{"formula": "SrAgMnAs₂", "sg": "I4̄m2", "case": "using the SrCuMnAs₂ cell parameters", "xc": "optB88-vdW", "electronic density of states near the Fermi level (within about 0.2 eV) [states/eV per atom]": 0.292, "electron spin polarization in an energy window around EF [%]": 50.20, "largest on-site spin moment [μ_B]": 3.619}
{"formula": "TaNbMo2Co12", "sg": "P-6m2", "xc": "PET-OMat-S (machine-learned potential)", "ΔEf [eV per atom]": -0.14}
{"formula": "ordered GaP₀.₄As₀.₄Sb₀.₂", "sg": "Cm", "case": "under biaxial strain of -4.5% in the (001) plane", "xc": "GFN1-xTB (tight binding)", "total energy per atom referenced to zero strain [meV/atom]": 34.59, "mean in-plane stress σ∥ (positive = tensile) [GPa]": -5.310}
{"formula": "L12 Ni3Ge", "sg": "Pm-3m", "xc": "PBE", "K0 [GPa]": 189}
{"formula": "Cd₅ZnO₆", "sg": "P3̄m1", "case": "under biaxial strain of +4.5% in the (0001) plane", "xc": "PBE+D4", "volume per atom [Å^3/atom]": 13.3}
{"formula": "hexagonal Na₃Sb", "sg": "P6₃/mmc", "case": "external pressure of 8 GPa", "xc": "PBE+D3(BJ)", "volume per atom [Å^3/atom]": 22.4, "lab value": "Na3Sb (P63/mmc) at ambient pressure: volume 29.48 Å³/atom (diffraction)"}
{"formula": "BaPbTi₂O₆", "sg": "Amm2", "xc": "RPBE", "volume per atom [Å^3/atom]": 14.0}
{"formula": "CsRbZrF6", "sg": "P-3m1", "case": "-0.75% uniaxial strain along [1-100]", "xc": "HSE06@PBE", "theoretical band-gap energy [eV]": 9.55}